First-principles data

When tetragonal CsBr<sub>2</sub> in I4/mmm is calculated with HSE, the calculated energy band gap is 2.61 eV. We ran r²SCAN on orthorhombic VMnNiIr in Pmmm and found that its local magnetic moment on V is -1.31 Bohr magnetons, its local magnetic moment on Mn is 3.34 Bohr magnetons, its local magnetic moment on Ni is 0.32 Bohr magnetons and its local magnetic moment on Ir is 0.22 Bohr magnetons. When orthorhombic ScIrSi in Pnma is calculated with r²SCAN, the reflectivity for light of wavelength 450 nm is 44 %, the reflectivity for light of wavelength 550 nm is 45 %, the reflectivity for light of wavelength 633 nm is 45 % and the reflectivity for light of wavelength 650 nm is 44 %. When orthorhombic CuSc<sub>2</sub>InS<sub>4</sub> in Cmcm is calculated with r²SCAN, the bulk modulus divided by modulus of rigidity is 1.77, the v<sub>l</sub> is 5.17 km/s, the transverse acoustic velocity is 2.94 km/s, the Debye-averaged speed of sound is 3.26 km/s, the Debye temperature T<sub>D</sub> is 357 K and the minimum lattice thermal conductivity κ<sub>min</sub> is 0.83 W m⁻¹ K⁻¹. We ran r²SCAN+U on KAg2PuCl6 in R-3 and found that its number of 3p electrons per potassium atom in filled states is 6.0, its mean energy of the filled potassium 3p states measured from the valence band edge is -12.68 eV, its number of 4d electrons per silver atom in filled states is 9.9, its mean energy of the filled silver 4d states measured from the valence band edge is -2.11 eV, its number of 6d electrons per plutonium atom in filled states is 1.8 and its number of 5f electrons per plutonium atom in filled states is 5.2. When tetragonal LaCo<sub>9</sub>Ga<sub>4</sub> in I4/mcm is calculated with r²SCAN, the magnetic moment is 0.97 μ_B/atom. We ran r²SCAN+U+rVV10 on monoclinic K<sub>2</sub>BaMnBr<sub>6</sub> in P2<sub>1</sub>/c and found that its number of 3p electrons per potassium atom in filled states is 6.0, its mean energy of the filled potassium 3p states measured from the valence band edge is -12.18 eV, its number of 5p electrons per barium atom in filled states is 6.0, its mean energy of the filled barium 5p states measured from the valence band edge is -11.46 eV, its number of 3d electrons per manganese atom in filled states is 5.2 and its mean energy of the filled manganese 3d states measured from the valence band edge is -2.96 eV. When cubic K<sub>2</sub>ZnMnF<sub>6</sub> in Fm-3m is calculated with r²SCAN + SOC, the magnetic anisotropy energy density is -0.038 MJ/m³ and the magnetocrystalline energy is -0.033 meV per magnetic atom. When monoclinic RbMnPO<sub>4</sub> in P2<sub>1</sub> is calculated with r²SCAN+U shifted to the HSE06 gap, the direct absorption edge (α = 1 μm⁻¹) is 5.58 eV, the calculated blueshift of the absorption onset from the bandgap is 1.03 eV, the direct absorption edge (α = 10 μm⁻¹) is 7.02 eV, the absorption coefficient at 589 nm from direct transitions is 0.00 per μm and the limiting efficiency of a 0.5-micrometre-thick solar cell based on the direct absorption spectrum is 0.0 %. We ran r²SCAN on Pb5ZnGa6S15 in Ama2 and found that its cell volume per atom is 23.6 Å^3/atom. Experimentally, it has a volume of 22.98 Å³/atom (293 K, diffraction). When tetragonal CrFeRh in I4mm is calculated with r²SCAN, the unscreened free-electron (Drude) plasma energy is 1.89 eV, the smallest principal value of unscreened ħω_p is 1.07 eV, the localized surface plasmon resonance quality factor −ε<sub>1</sub>/ε<sub>2</sub> at 633 nm is 0.15, the total solar absorptance of an opaque surface is 38 %, the visible light transmission (VLT) through a 10 nm film is 14 % and the hyperbolic bandwidth is 0.00 eV. When rhombohedral LiMn<sub>3</sub>CrO<sub>8</sub> in R3m is calculated with r²SCAN+U, the energy above the convex hull is 25 meV atom⁻¹ and the density is 4.31 g/cm3. When CuAu3Ga2 in Pmmn is calculated with r²SCAN, the unscreened free-electron (Drude) plasma energy is 6.32 eV, the smallest principal value of unscreened ħω_p is 6.13 eV, the ħω of the lowest plasmon is 11.03 eV, the localized surface plasmon resonance quality factor −ε<sub>1</sub>/ε<sub>2</sub> at 633 nm is 0.94, the total solar absorptance of an opaque surface is 26 % and the visible light transmission (VLT) through a 10 nm film is 24 %. When monoclinic SrLu<sub>2</sub>F<sub>8</sub> in C2/m is calculated with r²SCAN, the electron band mass is 0.66 m_0. We ran r²SCAN+U shifted to the HSE06 gap on rhombohedral Na<sub>3</sub>Li<sub>3</sub>CoCl<sub>8</sub> in R-3m and found that its n<sub>⊥c</sub> (λ = 589 nm) is 1.68 and its refractive index n<sub>c</sub> at 589 nm is 1.67. We ran r²SCAN on rhombohedral Y<sub>3</sub>Co<sub>7</sub>Al<sub>2</sub> in R-3m and found that its modulus of rigidity (G) is 49.8 GPa, its Young's modulus E is 131 GPa, its Poisson ratio is 0.31, its density is 6.69 g/cm3, its bulk modulus of elasticity is 117 GPa and its universal anisotropy factor A<sub>U</sub> is 0.64. When monoclinic Sc<sub>6</sub>Ge<sub>2</sub>SbS<sub>3</sub> in C2/m is calculated with r²SCAN, the unscreened free-electron (Drude) plasma energy is 3.27 eV, the smallest principal value of unscreened ħω_p is 3.08 eV, the ħω of the lowest plasmon is 17.53 eV, the total solar absorptance of an opaque surface is 57 %, the visible light transmission (VLT) through a 10 nm film is 33 % and the hyperbolic bandwidth is 0.00 eV. When tetragonal Sr<sub>2</sub>Au<sub>4</sub>Zn<sub>3</sub>Ga in P-4m2 is calculated with r²SCAN, the N(E<sub>F</sub>) with SOC is 0.41 per eV per atom. When Ag2CuAlO4 in P2/m is calculated with r²SCAN+U, the Al–O nearest-neighbor distance is 1.90 Å, the Cu–O nearest-neighbor distance is 1.99 Å and the Ag–O nearest-neighbor distance is 2.08 Å. When tetragonal AuAlTe<sub>2</sub> in P4<sub>2</sub>/m is calculated with HSE, the calculated energy band gap is 2.43 eV. We ran r²SCAN+rVV10 on monoclinic Y<sub>2</sub>OI<sub>3</sub> in C2/m and found that its b-axis electron effective mass is 0.93 m_0, its electron effective mass at 2° from [10−1] is 0.95 m_0 and its conduction-band effective mass at 22° from the normal to the (001) plane is 2.4 m_0. When orthorhombic FrAuNpTe<sub>3</sub> in Cmcm is calculated with r²SCAN+rVV10, the Au–Te nearest-neighbor distance is 2.74 Å, the Np–Te nearest-neighbor distance is 3.04 Å and the Fr–Te nearest-neighbor distance is 3.88 Å. When tetragonal Ti<sub>8</sub>Sb in I4/mmm is calculated with r²SCAN, the unscreened free-electron (Drude) plasma energy is 2.57 eV, the smallest principal value of unscreened ħω_p is 2.50 eV, the ħω of the lowest plasmon is 17.19 eV, the localized surface plasmon resonance quality factor −ε<sub>1</sub>/ε<sub>2</sub> at 633 nm is 0.15, the total solar absorptance of an opaque surface is 41 % and the visible light transmission (VLT) through a 10 nm film is 26 %. We ran r²SCAN shifted to the HSE06 gap on orthorhombic AlTaO<sub>4</sub> in Cmmm and found that its n<sub>∞</sub> is 2.04, its electronic contribution to the dielectric constant is 4.15, its n(589 nm) is 2.08, its long-wavelength Δn is 0.154, its Δn at 589 nm is 0.164 and its constringence is 35.